Simulation summary

1. (130)-oriented Zr3GeN surface (Cmcm): r²SCAN (remark: on (130), with the saddle 0.65 eV below the gas) dissociative adsorption barrier of gas-phase H2O (r2SCAN) 0.00 eV
2. In2Co3O8 (C2/m): r²SCAN average volume per atom 10.4 Å3/atom
3. Sn2BaO5 (Cmce): HSE06 with spin-orbit coupling where it matters, over all directions effective mass of electrons 0.31 m_e
4. sigma-Ni2P2O7 (P21/c): r²SCAN+U average volume per atom 10.4 Å3/atom [experiment: volume = 10.68 Å³/atom (diffraction)]
5. Ba3SiO5 (I4/mcm): r²SCAN+rVV10 average volume per atom 16.4 Å3/atom [experiment: volume = 16.62 Å³/atom (diffraction)]
6. Ti6CN (P-31c): r²SCAN theoretical VBM–CBM gap 0.00 eV
7. Al4ZnCa3O10 (Pca21): r²SCAN density ρ 3.28 g/cc, energy relative to the most stable decomposition products 9 meV/atom, cohesion energy 5.93 eV per atom
8. (20-25)-oriented Al3ReY2 surface (R-3m): r²SCAN+rVV10 surface energy σ 1.84 J m⁻²